DFT results

At the MACE-MPA-0 (machine-learned potential) level, SiN (silicon mononitride) (Pnnm) shows a bulk modulus of 84 GPa.
At the HISS level, InB2P3 (P63/m) shows a calculated E_g of 0.00 eV.
At the TASK level, NiAu3In (I4mm) ((100) plane strained biaxially by +2%) shows a N(E) within ~0.2 eV of E_F of 0.484 states/eV per atom.
At the PBEsol+DMFT level, TaMoFe4 (P-3m1) shows a calculated E_g of 0.00 eV.
At the hybrid DFT (HSE06) level, Rb2KNaCu2As2 (Pm) shows a calculated E_g of 1.45 eV.
According to hybrid DFT (HSE06), U4Ir4TlIn (P4/m) has a calculated E_g of 0.00 eV.
According to DFT (PBEsol), a sheet of NbS2 (+2% uniaxial strain in its plane, at right angles to a shortest lattice vector, other dimensions held) has a N(E) within ~0.2 eV of E_F of 0.618 states/eV per atom, a strain energy of 3.047 meV atom⁻¹ and a 2D uniaxial stress σ (positive in tension) of 1.769 N/m.
According to MACE-MPA-0+D3(BJ) (machine-learned potential), CsTlHg2Sb2 (P-3m1) has an elastic tensor component C44 of 15.00 GPa, a Poisson's ratio (Hill) of 0.302, a longitudinal acoustic velocity (polycrystalline average) of 2.062 km/s, an isotropic aggregate V_S of 1.099 km/s and an elastic Debye temperature θ_D of 113.1 K.
According to HSE06+D3, C14H10N4O4 (P-1) has a V/N of 10.5 Å^3/atom. When it is measured, the volume is 10.53 Å³/atom (298 K, diffraction).
At the hybrid DFT (HSE06) level, CoPdZrSi2 (F222) shows a calculated E_g of 0.00 eV.
According to MS1, WSn3Se8 (P3m1) (remark: doubtful: it includes the strain energy of another functional's geometry) has a formation energy per atom of -0.22 eV/atom.
According to HSE06+D3, SrSb4O6Br2 (I4/mmm) ((001) plane strained biaxially by +1.5%) has an ε_⊥ (normal to the (001) plane) of -2.419 %.
According to DFT (LDA), CsNaTlBi (R3m) has a formation energy per atom of -0.36 eV/atom.
At the Stillinger-Weber (force field) level, HgZn5S5Se (P3m1) (-0.8% uniaxial strain along [0001]) shows a V/N of 21.1 Å^3/atom.
According to PET-OMat-S (machine-learned potential), NaTlZn2P2 (P-3m1) has a formation energy per atom of -0.27 eV/atom.
According to SCAN+rVV10, Zr2FeIr (P4/mmm) (spins up-up-down) has a net magnetic moment μ of 0.11 Bohr magnetons per atom.